First-principles data

Q: What does PET-OMAD-S (machine-learned potential) give for rutile-type silicon dioxide?
A: The bulk modulus is 281 GPa.
As measured, it has a bulk modulus of 309.9 GPa (rutile-type (stishovite), 300 K, X-ray diffraction in diamond anvil cell).

Task: estimate the rev-vdW-DF2 result for α-GeSe (Pnma) (-0.8% biaxial strain in the (100) plane).
Answer: volume 23 Å³/atom
Experimentally, unstrained GeSe (Pnma) has a volume of 22.91 Å³/atom (diffraction).

Task: estimate the r2SCAN result for monoclinic Al$_3$B$_5$N$_8$ (Cm) ([100] axis strained uniaxially by +2%).
Answer: lattice constant a 9.868 Å, lattice constant b 5.489 Å, lattice constant c 4.827 Å, density 3.362 g/cm³, mean distance to the nearest neighbour 1.643 Å and shortest distance from B to its first shell of neighbours 1.567 Å

Q: What does LDA give for orthorhombic MnFePtNi (Pmmm)?
A: The density of states within about 0.2 eV of the Fermi level is 1.362 states/eV per atom, the mean Fermi velocity is 2.358 10⁵ m/s, the spin polarisation near the Fermi level is 26.01 % and the largest spin moment on one atom is 2.073 μB.

Task: estimate the HSE06@PBE result for argutite (germania) (uniaxial [100] strain of +1.6%, laterally clamped).
Answer: calculated smallest direct gap 3.247 eV
Experimentally, unstrained GeO2 (rutile, P42/mnm) has a band gap of 4.68 eV (10 K, optical absorption).

Task: estimate the vdW-DF result for rhombohedral magnesium iodide (MgI$_2$) (R$\bar{3}$m) (biaxially strained by -1.6% in the (0001) plane).
Answer: volume 36 Å³/atom
In the lab, unstrained MgI2 (P-3m1) shows a volume of 34.18 Å³/atom (150 K, diffraction).

Task: estimate the PBE result for YLuO3 (P3m1) (remark: without LO-TO splitting).
Answer: highest zone-center phonon frequency 503 cm-1

Task: estimate the MACE-MPA-0 (machine-learned potential) result for rhombohedral sodium niobium oxide (NaNbO$_3$) (R3c).
Answer: shear modulus (Hill average) 40.28 GPa, Young's modulus (Hill average) 106.2 GPa, elastic constant C11 179.6 GPa, elastic constant C12 65.71 GPa, elastic constant C13 55.23 GPa and elastic constant C33 166.0 GPa

Task: estimate the LDA result for a sheet of NiTe (+3.6% biaxial strain in its plane).
Answer: work function 4.5 eV

Task: estimate the PBE result for a 2D sheet of Fe$_2$BiCl.
Answer: density of states within about 0.2 eV of the Fermi level 0.464 states/eV per atom, spin polarisation near the Fermi level 15.29 % and largest spin moment on one atom 2.513 μB

Q: What does r2SCAN give for tetragonal Sr$_2$SnTiO$_6$ (P4/mmm)?
A: The volume is 13 Å³/atom.

Task: estimate the PET-OMat-S (machine-learned potential) result for orthorhombic Nb$_7$MoN$_8$ (Pmm2).
Answer: lowest optical phonon at the zone centre (negative if imaginary) 128.1 cm⁻¹

Q: What does PBE give for a 2D sheet of W$_2$MoS$_3$Se$_3$ (+1% equibiaxial in-plane strain)?
A: The mean distance to the nearest neighbour is 2.461 Å, the height between the outermost atoms is 3.409 Å, the shortest distance from S to its first shell of neighbours is 2.407 Å and the longest distance from S to its first shell of neighbours is 2.435 Å.

Q: What does PBEsol give for hcp Ru (P63/mmc) (+0.5% biaxial strain in the (0001) plane)?
A: The lowest optical phonon at the zone centre (negative if imaginary) is 195.8 cm⁻¹.

Q: What does HSE06@PBE give for α-tellurium dioxide (biaxially strained by -1.6% in the (001) plane)?
A: The calculated band gap is 4.0 eV.
Measurements on unstrained TeO2 (α, P41212) find an optical gap of 3.75 eV.

Task: estimate the PBEsol result for beta-sodium disulfide (P6$_3$/mmc).
Answer: formation energy -0.8 eV/atom
As measured, it has a formation enthalpy of -398 kJ/mol for Na2S2 (powder, 298.15 K, experimental value quoted from the National Bureau of Standards tables).

Task: estimate the PBE result for V$_4$AlC$_3$ MAX phase (ε$_{biax}$ = +4.5% in the (0001) plane, all other strains zero).
Answer: mean distance to the nearest neighbour 2.182 Å, shortest distance from C to its first shell of neighbours 2.045 Å and longest distance from C to its first shell of neighbours 2.152 Å

Q: What does GFN1-xTB (tight binding) give for monoclinic Ga$_4$As$_3$Sb (Cm) (biaxially strained by +0.5% in the (001) plane)?
A: The volume is 25 Å³/atom.

Task: estimate the PBE result for Te2SO9 (Cmmm) (at 8 GPa).
Answer: density of states within about 0.4 eV of the Fermi level 0.208 states/eV per atom

Task: estimate the PBE+D3(BJ) result for AlB7P8 (Imm2).
Answer: density of states within about 0.4 eV of the Fermi level 0.052 states/eV per atom

Task: estimate the LDA result for orthorhombic CuBiSCl$_2$ (Cmcm).
Answer: mean electron effective mass 0.38 m_e

Q: What does r2SCAN give for monoclinic RhCoIr$_2$ (C2/m) (remark: not the ground state)?
A: The net magnetic moment is 0.6 μB/atom.

Q: What does PBE give for orthorhombic Au$_4$In$_7$Bi (Amm2) (biaxially strained by +1.6% in the (100) plane)?
A: The longest distance from In to its first shell of neighbours is 3.448 Å and the strain normal to the (100) plane is -1.554 %.

Task: estimate the LDA result for AgCuO (Cmme) (+3.6% uniaxial strain along [001]) (remark: doubtful: it relaxed to a cell whose proportions differ from the given one's by over 8%).
Answer: lowest optical phonon at the zone centre (negative if imaginary) 11.52 cm⁻¹